{"compound": "orthorhombic SrMgC₂O₆", "space_group": "#26", "method": "TPSS", "orientationally averaged effective hole mass (harmonic average) [m_e]": 2.397}
{"compound": "hexagonal HfFeGe", "space_group": "#189", "experiment": "a = 6.56, c = 3.725 Å (single crystal, single-crystal X-ray diffraction)", "method": "DFT-PBEsol", "cell parameter a [angstrom]": 6.439, "c lattice constant [angstrom]": 3.676, "density [g/cm³]": 11.59, "mean nearest-neighbour (NN) spacing [angstrom]": 2.512, "average distance d_avg from Ge to the 9 nearest atoms [angstrom]": 2.574}
{"compound": "monoclinic ordered Ga₀.₆Al₀.₄As", "space_group": "#8", "system": "P_As (site 5 of 5), 1 out of 15", "method": "DFT-PBE", "remark": "doubtful: it includes the strain energy of another functional's geometry", "substitution energy E_sub [eV]": -0.2}
{"compound": "cubic Y₃Th", "space_group": "#221", "method": "DFT-r2SCAN", "remark": "doubtful", "Poisson's ratio νH in the Hill approximation": 0.269, "polycrystalline shear wave velocity [km/s]": 1.874, "ΘD (elastic) [K]": 194.1}
{"compound": "ilmenite NiTiO₃ (0001)", "space_group": "#148", "system": "13.6-Å-thick slab", "method": "DFT-PBEsol", "WF [eV]": 6.7}
{"compound": "InGaAsSb", "space_group": "R3m", "system": "(11-20) surface, 8.8 Å film", "method": "DFT-PBE", "surface energy σ [J/m²]": 0.4}
{"compound": "ordered TiTe₁.₅S₀.₅", "system": "freestanding sheet", "method": "DFT-PBEsol", "cell parameter a [angstrom]": 3.391, "b-axis length [angstrom]": 6.269, "mean nearest-neighbour (NN) spacing [angstrom]": 2.573, "vertical distance between the top and bottom atoms [angstrom]": 3.802, "average distance d_avg from Ti to the 6 nearest atoms [angstrom]": 2.683}
{"compound": "InGa₅Te₅Se", "system": "freestanding sheet", "method": "PBEsol+D3", "calculated E_gap [eV]": 1.4}
{"compound": "BiSbTe₃", "system": "freestanding sheet", "method": "DFT-PBEsol", "ionization potential (IP) [eV]": 5.1}
{"compound": "Ge2N2O", "space_group": "Cmc21", "system": "(010) surface, 8.7 Å film", "method": "PET-OMat-S (machine-learned potential)", "surface energy σ [J/m²]": 1.5}
{"compound": "trigonal Si₂CGe", "space_group": "#156", "system": "neutral C_Si (3-fold site), 36-atom host supercell", "method": "DFT-PBEsol", "DOS within ~0.4 eV of EF [states/eV per atom]": 0.268}
{"compound": "AuSb2", "space_group": "Pa-3", "system": "(001) surface, 10.2 Å film", "method": "revPBE", "DOS within ~0.2 eV of EF [states/eV per atom]": 0.383}
{"compound": "arsenopyrite-type RuSbS (001)", "system": "11.5-Å-thick slab", "method": "RPBE", "WF [eV]": 4.5}
{"compound": "3R-MoSe₂", "space_group": "#160", "system": "freestanding sheet, 1 monolayer", "experiment": "bulk MoSe2 (P63/mmc): smallest direct gap 1.55 eV (single crystal, 300 K, A exciton transition energy, exciton binding not added, piezoreflectance)", "method": "HSE06@PBE", "remark": "doubtful: the step to a band edge, which was taken from another method's bands, may not hold here", "calculated direct band gap [eV]": 2.126}
{"compound": "SnGe2SiO8", "space_group": "P2", "system": "neutral O vacancy (site 3 of 4), 24-atom cell", "method": "DFT (LDA)", "calculated widest gap in the density of states around EF [eV]": 2.066, "calculated energy gap between occupied and unoccupied states [eV]": 2.066}
{"compound": "trigonal Rb₄GaVF₁₂", "space_group": "#164", "system": "neutral Oᵢ, 36-atom host supercell", "method": "B3LYP", "calculated widest gap in the density of states around EF [eV]": 2.887, "calculated energy gap between occupied and unoccupied states [eV]": 2.887}
{"compound": "orthorhombic ordered TaW₀.₅Mo₀.₅P₂", "space_group": "#38", "system": "Te_P (next to 1 Mo, 4 Ta and 1 W), 1 out of 12", "method": "r2SCAN+D3(BJ)", "DOS within ~0.4 eV of EF [states/eV per atom]": 0.326}
{"compound": "hexagonal YGaPb", "space_group": "#189", "method": "SevenNet-0 (machine-learned potential)", "B0 [GPa]": 55}
{"compound": "trigonal ordered ZnS₀.₂₅Se₀.₅Te₀.₂₅ (112̄0)", "space_group": "#156", "system": "10.0-Å-thick slab", "method": "DFT (LDA)", "EA [eV]": 3.8}
{"compound": "Sc2S2Se", "space_group": "I-4m2", "method": "DFT (LDA)", "remark": "doubtful: the gap is so narrow that the bands may be inverted", "orientationally averaged effective hole mass (harmonic average) [m_e]": 1.121}
{"compound": "ordered Mo₀.₅W₀.₅PBr", "system": "freestanding sheet", "method": "DFT-PBE", "remark": "doubtful", "EA [eV]": 3.1}
{"compound": "hexagonal FeRu₃ (0001)", "space_group": "#194", "system": "8.3-Å-thick slab", "method": "RPBE", "remark": "doubtful: it includes the strain energy of another functional's geometry", "surface energy σ [J/m²]": 2.5}
{"compound": "monoclinic LaLuY₂O₆", "space_group": "#8", "method": "TPSS", "remark": "doubtful: it includes the strain energy of another functional's geometry", "ΔHf [eV atom⁻¹]": -3.6}
{"compound": "ScAg", "system": "film, in (110) orientation,, around 10 angstroms thick, outermost scandium swapped out for magnesium", "method": "DFT-PBEsol", "DOS within ~0.2 eV of EF [states/eV per atom]": 0.609}